BeCuGaSe3 (space group Cc), +0.5% biaxial strain in the (001) plane | PBE0 | theoretical minimum direct band gap 2.737 eV
h-BN-type ZnO (space group P63/mmc) | mTASK | theoretical minimum direct band gap 2.411 eV [observed: ZnO (wurtzite, P63mc): band gap = 3.35 eV (300 K, direct)]
C2H12F6N2Si (space group C2/c), at 3 GPa | GW (G0W0 from r2SCAN) | theoretical minimum direct band gap 11.39 eV
C5H7N11O6 (space group P-1), at 3 GPa | PBEsol+D3 | theoretical minimum direct band gap 1.620 eV
ordered InGaS0.5Se2.5 (space group P-3m1) | HSE06+D3(BJ) (remark: doubtful) | theoretical minimum direct band gap 0.711 eV
4H-SnS2 (space group P63mc), at 8 GPa | HSE06+D3(BJ) | theoretical minimum direct band gap 2.155 eV | median ħω of optical transitions 6.484 eV [observed: SnS2 (CdI2 type (C6), P-3m1) at ambient pressure: smallest direct gap = 2.88 eV (direct transition, optical absorption)]
wurtzite-derived Zn2PN3, -1% (001) biaxial strain | TASK | theoretical minimum direct band gap 4.587 eV
MgPbSnTe3 (space group P3m1) | GW (G0W0 from HSE06) | theoretical minimum direct band gap 1.057 eV
C6H9NO4S (space group P21/c) | evGW0@r2SCAN | theoretical minimum direct band gap 6.576 eV
Mg3N2 (space group R-3c) | DFT-LDA | theoretical minimum direct band gap 1.377 eV [observed: Mg3N2 (Ia-3): band gap = 2.8 eV]
ordered GeSe0.5Te0.5, nanosheet | N12-SX (remark: doubtful: it relaxed to a cell whose proportions differ from the given one's by over 8%) | theoretical minimum direct band gap 1.299 eV
Sr3Ga3Ge2TaO14 (space group P321), +3% (0001) biaxial strain | DD-r2SCANH | theoretical minimum direct band gap 6.828 eV